First-principles data

trigonal SrZn$_{2}$P$_{2}$ in #164 by PBEsol+SOC => calculated bandgap 0.70 eV [experimental value: band gap = 1.7 eV (powder, diffuse reflectance)]